First-principles data

Compound, Space group, Case, Theory, Remark, Result, observed
TiNb3B4, Pmm2, -, r²SCAN, -, a-axis length 3.137 Å; cell length b 3.281 Å; unit cell dimension c 8.708 Å; ρ 6.853 g/cc; mean nearest-neighbour distance 2.128 Å, -
MnTiNbAu, P4mm, -, r²SCAN, -, DOS within ~0.2 eV of E_F 0.697 states/eV per atom; mean Fermi velocity ⟨v_F⟩ 3.585 10⁵ m/s; spin polarization near E_F -29.98 %; largest atomic spin magnetic moment 3.644 Bohr magnetons, -
CaCd2ZnTe4, R3m, -, PET-OMat-S+D3(BJ) (machine-learned potential), -, V/N 34.8 Å³ per atom, -
B4NP2As, Pmm2, -, r²SCAN, -, V/N 10.6 Å³ per atom, -
RbCs2K2F5, C2/m, -, HSE, -, "isotropic shear modulus μ (Hill approximation) 12.87 GPa; Hill-averaged Young's modulus 32.94 GPa; max. Γ phonon freq. (computed cell) 242.3 cm^-1; energy relative to the composition-weighted average of RbK4F5 and RbCs4F5 in their C2/m forms 16.60 meV per atom; Voigt-Reuss-Hill Poisson ratio ν_VRH 0.280; speed of sound (longitudinal, polycrystalline) 3.369 km/s", -
Cs2KLa3TeSe5, Cm, -, r²SCAN, -, total (electronic + ionic) dielectric constant 12.7, -
AuGaS2, R-3m, -, r²SCAN, -, hole eff. mass (directional harmonic avg.) 0.551 m_0; isotropic shear modulus μ (Hill approximation) 25.72 GPa; Hill-averaged Young's modulus 69.94 GPa; C11 109.5 GPa; C12 41.03 GPa, -
Cd2HgZnSe4, P-4m2, -, PET-MAD-S 1.6 (machine-learned potential), without LO-TO splitting, highest phonon wavenumber at q = 0 (without LO–TO splitting) 204 cm^-1, -
MoPt2-type VPt2, Immm, -, PET-MAD-S 1.6 (machine-learned potential), -, frequency of the lowest Γ-point optical mode (negative values denote imaginary frequencies) 98.41 cm^-1, -
InGa2P2As, I-4m2, -, optB88-vdW, -, formation energy -0.31 eV atom⁻¹, -
IrPdCuGa, F-43m, at 10 GPa, HSE12s, -, V/N 12.9 Å³ per atom, -
beta-vanadium pentoxide, -, +2.4% equibiaxial strain in (001), DD-r²SCANH, -, computed direct band gap 3.482 eV, "unstrained V2O5 (Pmmn): smallest direct gap 2.3 eV (powder, diffuse reflectance)"
C49 HfSi2, Cmcm, at 4 GPa, MACE-MPA-0 (machine-learned potential), -, frequency of the lowest Γ-point optical mode (negative values denote imaginary frequencies) 104.3 cm^-1, -
Ta2MoGa, P4/mmm, -, r²SCAN+SOC, -, DOS within ~0.2 eV of E_F 0.570 states/eV per atom, -
lanthanum oxytelluride, I4/mmm, uniaxial strain ε = +1.5% along [110], GGA-PBEsol, -, elastic strain energy 1.846 meV per atom; uniaxial tensile stress (negative in compression) 1.903 GPa, -
Nb3Ni2, I4/mmm, -, r²SCAN, -, V/N 15.1 Å³ per atom, -